First-principles data

- Ni$_2$Rh$_2$O$_5$ [P$\bar{3}$]: r2SCAN+U maximum local moment m$_{max}$ 1.65 μ_B, J$_s$ 0.00 T, min(E$_{non}$-FM) − E$_{FM}$ -52 meV per magnetic atom
- Lu$_2$MnO$_4$ [Cccm]: r2SCAN+U maximum local moment m$_{max}$ 4.35 μ_B, J$_s$ 0.00 T, min(E$_{non}$-FM) − E$_{FM}$ -20.2 meV per magnetic atom
- CsMnIrH$_6$ [P2$_1$/c]: r2SCAN meta-GGA maximum local moment m$_{max}$ 3.81 μ_B, J$_s$ 0.00 T, min(E$_{non}$-FM) − E$_{FM}$ -98 meV per magnetic atom
- TlPr$_2$MnTe$_5$ [C2/m]: r2SCAN meta-GGA (remark: 4f moments left out) maximum local moment m$_{max}$ 4.30 μ_B, J$_s$ 0.00 T, min(E$_{non}$-FM) − E$_{FM}$ -36 meV per magnetic atom
- Ni2CoMoO6 [P2/c]: r2SCAN+U maximum local moment m$_{max}$ 2.58 μ_B, J$_s$ 0.00 T, min(E$_{non}$-FM) − E$_{FM}$ -33 meV per magnetic atom
- VCrAl [P3m1]: r2SCAN meta-GGA maximum local moment m$_{max}$ 2.92 μ_B, J$_s$ 0.00 T, absolute DOS spin polarization at E$_F$ 0.00 %
- K$_3$Mn$_5$Al$_2$Ge$_2$O$_{18}$ [P1]: r2SCAN+rVV10 maximum local moment m$_{max}$ 3.16 μ_B, J$_s$ 0.00 T, min(E$_{non}$-FM) − E$_{FM}$ -22 meV per magnetic atom
- MnCrO$_2$ [I$\bar{4}$2d]: r2SCAN+U maximum local moment m$_{max}$ 4.04 μ_B, J$_s$ 0.00 T, min(E$_{non}$-FM) − E$_{FM}$ -121 meV per magnetic atom
- Ti$_2$VTeSe$_4$ [P$\bar{1}$]: r2SCAN+rVV10 maximum local moment m$_{max}$ 1.96 μ_B, J$_s$ 0.00 T, absolute DOS spin polarization at E$_F$ 0.00 %, min(E$_{non}$-FM) − E$_{FM}$ -58 meV per magnetic atom
- chromium arsenide (CrAs) [P4/nmm]: r2SCAN+rVV10 (remark: the magnetic order is undecided) maximum local moment m$_{max}$ 2.99 μ_B, J$_s$ 0.00 T, absolute DOS spin polarization at E$_F$ 0.00 %, min(E$_{non}$-FM) − E$_{FM}$ -3 meV per magnetic atom [experimental value: CrAs (orthorhombic MnP-type, Pnma): ordered moment 1.7 μB (powder, for Cr, neutron diffraction); CrAs (zincblende, F-43m): saturation magnetisation 0.704 T]
- GdCoAl$_2$ [Cmcm]: r2SCAN meta-GGA maximum local moment m$_{max}$ 7.13 μ_B, J$_s$ 1.20 T, absolute DOS spin polarization at E$_F$ 23 %
- NiPtGeO$_5$ [P2$_1$/c]: r2SCAN+U (remark: the magnetic order is undecided) maximum local moment m$_{max}$ 1.66 μ_B, J$_s$ 0.29 T, min(E$_{non}$-FM) − E$_{FM}$ 0.0 meV per magnetic atom
- Ti$_4$CoIr [P4/nbm]: r2SCAN meta-GGA maximum local moment m$_{max}$ 0.60 μ_B, J$_s$ 0.00 T, absolute DOS spin polarization at E$_F$ 0.00 %, min(E$_{non}$-FM) − E$_{FM}$ -21 meV per magnetic atom
- CuMgCrTe$_3$ [C2/m]: r2SCAN+rVV10 (remark: the magnetic order is undecided) maximum local moment m$_{max}$ 3.51 μ_B, J$_s$ 0.00 T, absolute DOS spin polarization at E$_F$ 0.00 %, min(E$_{non}$-FM) − E$_{FM}$ -3 meV per magnetic atom
- InAlNbTe$_5$ [P2$_1$]: r2SCAN+rVV10 (remark: the magnetic order is undecided) maximum local moment m$_{max}$ 0.68 μ_B, J$_s$ 0.04 T, absolute DOS spin polarization at E$_F$ 36 %, min(E$_{non}$-FM) − E$_{FM}$ 0.0 meV per magnetic atom
- HfZrTi$_2$Mn$_8$ [R3m]: r2SCAN meta-GGA maximum local moment m$_{max}$ 2.97 μ_B, J$_s$ 0.51 T, absolute DOS spin polarization at E$_F$ 37 %
- CaMn$_2$GeN$_4$ [Pc]: r2SCAN meta-GGA (remark: the magnetic order is undecided) maximum local moment m$_{max}$ 3.76 μ_B, J$_s$ 0.19 T, absolute DOS spin polarization at E$_F$ 60 %, min(E$_{non}$-FM) − E$_{FM}$ -115 meV per magnetic atom
- MnScTiO$_5$ [P2$_1$/c]: r2SCAN+U maximum local moment m$_{max}$ 3.29 μ_B, J$_s$ 0.00 T, min(E$_{non}$-FM) − E$_{FM}$ -4 meV per magnetic atom
- MoSbO$_5$ [P$\bar{1}$]: r2SCAN+rVV10 maximum local moment m$_{max}$ 0.33 μ_B, J$_s$ 0.00 T, min(E$_{non}$-FM) − E$_{FM}$ -3 meV per magnetic atom
- K$_4$CaRhNb$_4$O$_{15}$ [P4/m]: SCAN (remark: the magnetic order is undecided) maximum local moment m$_{max}$ 0.43 μ_B, J$_s$ 0.04 T, absolute DOS spin polarization at E$_F$ 100 %, min(E$_{non}$-FM) − E$_{FM}$ -1 meV per magnetic atom
- Co$_3$SnSi [Amm2]: r2SCAN meta-GGA (remark: the magnetic order is undecided) maximum local moment m$_{max}$ 2.04 μ_B, J$_s$ 0.68 T, absolute DOS spin polarization at E$_F$ 18 %, min(E$_{non}$-FM) − E$_{FM}$ 1 meV per magnetic atom
- Li$_2$AgSiO$_4$ [C2/c]: HSE06 hybrid DFT maximum local moment m$_{max}$ 0.48 μ_B, J$_s$ 0.00 T, min(E$_{non}$-FM) − E$_{FM}$ -30 meV per magnetic atom
- CsV$_2$Se$_2$ [I4/mmm]: r2SCAN+rVV10 maximum local moment m$_{max}$ 1.44 μ_B, J$_s$ 0.00 T, absolute DOS spin polarization at E$_F$ 0.00 %, min(E$_{non}$-FM) − E$_{FM}$ -64 meV per magnetic atom
- Cu$_2$Fe$_2$WS$_5$ [P1]: r2SCAN+rVV10 maximum local moment m$_{max}$ 3.14 μ_B, J$_s$ 0.11 T
- LiMgCoMo$_3$N$_6$ [P$\bar{6}$c2]: r2SCAN meta-GGA maximum local moment m$_{max}$ 2.52 μ_B, J$_s$ 0.00 T, absolute DOS spin polarization at E$_F$ 0.00 %, min(E$_{non}$-FM) − E$_{FM}$ -97.2 meV per magnetic atom
- NiNbN$_2$ [R$\bar{3}$m]: DFT (PBEsol) maximum local moment m$_{max}$ 0.70 μ_B, J$_s$ 0.22 T, absolute DOS spin polarization at E$_F$ 72 %, min(E$_{non}$-FM) − E$_{FM}$ 7 meV per magnetic atom
- Ca$_2$MoO$_4$ [Pbca]: r2SCAN+U maximum local moment m$_{max}$ 1.06 μ_B, J$_s$ 0.00 T, min(E$_{non}$-FM) − E$_{FM}$ -43 meV per magnetic atom
- MoMn$_2$As$_2$ [Cm]: r2SCAN+rVV10 maximum local moment m$_{max}$ 3.91 μ_B, J$_s$ 0.49 T, absolute DOS spin polarization at E$_F$ 22 %, min(E$_{non}$-FM) − E$_{FM}$ -45.3 meV per magnetic atom
- rhombohedral bismuth ferrite: r2SCAN meta-GGA maximum local moment m$_{max}$ 3.75 μ_B, J$_s$ 0.00 T, min(E$_{non}$-FM) − E$_{FM}$ -280 meV per magnetic atom [experimental value: ordered moment 3.7 μB (perovskite, for Fe, neutron diffraction); BiFeO3 (R3c): saturation magnetisation 0.0146 T (nanostructure, 300 K, weak ferromagnetism, nanocrystalline film, from hysteresis loop)]
- Ni$_2$HfO$_4$ [I4$_1$/amd]: r2SCAN+U maximum local moment m$_{max}$ 1.68 μ_B, J$_s$ 0.66 T, min(E$_{non}$-FM) − E$_{FM}$ 0.7 meV per magnetic atom
- CoPd$_{11}$Tl$_{12}$ [Fmmm]: r2SCAN meta-GGA maximum local moment m$_{max}$ 1.84 μ_B, J$_s$ 0.00 T, absolute DOS spin polarization at E$_F$ 0.00 %, min(E$_{non}$-FM) − E$_{FM}$ -20 meV per magnetic atom
- ZnCr$_2$ZrSe$_6$ [I4$_1$/amd]: r2SCAN+rVV10 maximum local moment m$_{max}$ 2.89 μ_B, J$_s$ 0.00 T, min(E$_{non}$-FM) − E$_{FM}$ -6 meV per magnetic atom